Calculated properties

Task: estimate the GW (G0W0 from HSE06) result for GaPbIO6 (P312) (-0.5% biaxial strain in the (0001) plane).
Answer: calculated min. direct gap 4.912 eV

Q: What does vdW-DF3-opt1 give for BiGa2O8Ta (Cmmm, No. 65)?
A: The calculated min. direct gap is 0.236 eV.

Task: estimate the rev-vdW-DF2 result for Cd2HgMg2S5 (I-4m2, No. 119) (P = 1.5 GPa).
Answer: calculated min. direct gap 1.056 eV

Task: estimate the HSE06 result for BeMg3Te4 (Cm, No. 8).
Answer: calculated min. direct gap 3.114 eV

Task: estimate the RS-DDH+SOC result for LuO4Ta (I4_1/a, No. 88) (in the unit cell of LuVO4).
Answer: calculated min. direct gap 6.821 eV

Q: What does HSEsol+SOC give for GePb3S4 (R-3m, No. 166)?
A: The calculated min. direct gap is 0.210 eV.

Task: estimate the SCAN+rVV10 result for In2O3 (R3m).
Answer: calculated min. direct gap 1.434 eV
In the lab, In2O3 (Ia-3) shows a band gap of 2.6 eV.

Task: estimate the HSE06 result for bixbyite Al2O3 (Ia-3, No. 206).
Answer: calculated min. direct gap 7.398 eV
In experiments on Al2O3 (R-3c), the band gap is 8.8 eV.

Task: estimate the DD-RSH-CAM+SOC result for BrLuMoO4 (P-1, No. 2) ([001] axis strained uniaxially by -0.8%).
Answer: calculated min. direct gap 4.455 eV

Q: What does r²SCAN give for Ag4BrIO (I4mm, No. 107) (in the unit cell of Na4OBrI) (remark: doubtful: the gap is so narrow that the bands may be crossed or inverted)?
A: The calculated min. direct gap is 1.680 eV.

Q: What does TPSSh give for S3Sc2 (R-3c, No. 167)?
A: The calculated min. direct gap is 2.535 eV.
As measured, S3Sc2 (Fddd) has a band gap of 2.53 eV (powder, diffuse reflection spectroscopy).

Task: estimate the HSE06 result for CdPSbSi (I2_12_12_1, No. 24) (in the unit cell of CdSiPAs).
Answer: calculated min. direct gap 1.074 eV